{"formula": "FeAl", "sg": "Pm-3m", "xc": "r2SCAN+rVV10", "formation energy [eV/atom]": -0.19, "measured": "formation enthalpy = -12.2 kcal/mol (B2)"}
{"formula": "C15 ZrCr2", "xc": "optB88-vdW", "isotropic shear modulus [GPa]": 48.7, "isotropic Young's modulus [GPa]": 134, "isotropic Poisson's ratio": 0.378, "elastic constant C11 [GPa]": 243, "elastic constant C12 [GPa]": 154, "elastic constant C13 [GPa]": 154}
{"formula": "TlAsS2", "sg": "P21/c", "xc": "vdW-DF-cx", "volume [Å³/atom]": 25.1, "measured": "volume = 25.86 Å³/atom (diffraction)"}
{"formula": "L21 Co2FeSi", "xc": "revTPSS", "magnetic moment [μB/atom]": 1.40, "measured": "saturation moment per atom = 1.5 μB (L2_1, 5 K, bulk, prepared at 1000 C)"}
{"formula": "delta-TiH2", "sg": "Fm-3m", "xc": "OFR2", "magnetic moment [μB/atom]": 0.00}
{"formula": "orthorhombic samarium scandate", "sg": "Pnma", "xc": "SCAN", "isotropic shear modulus [GPa]": 91.3, "isotropic Young's modulus [GPa]": 234, "isotropic Poisson's ratio": 0.284, "elastic constant C11 [GPa]": 312, "elastic constant C12 [GPa]": 123, "elastic constant C13 [GPa]": 131}
{"formula": "millerite (nickel(II) sulfide)", "sg": "R3m", "xc": "OFR2", "formation energy [eV/atom]": -0.44, "measured": "formation enthalpy = -82 kJ/mol (millerite, 298.15 K)"}
{"formula": "cubic dysprosium oxide", "xc": "PBE+D3", "volume [Å³/atom]": 14.9, "measured": "volume = 15.01 Å³/atom (diffraction)"}
{"formula": "tetragonal Pb2MnO4", "sg": "P-421c", "xc": "PBE0", "computed band gap [eV]": 3.14}
{"formula": "inverse Heusler Fe2CoSi", "xc": "r²SCAN", "spin moment of Fe [μB]": 2.81, "spin moment of Co [μB]": 1.20}
{"formula": "cubic thallium vanadium sulfide", "sg": "I-43m", "xc": "PBE+U", "computed band gap [eV]": 2.08, "measured": "band gap = 1.8 eV"}
{"formula": "monoclinic Na6Si3OS8", "sg": "P21/c", "xc": "revPBE+D3", "volume [Å³/atom]": 20.6}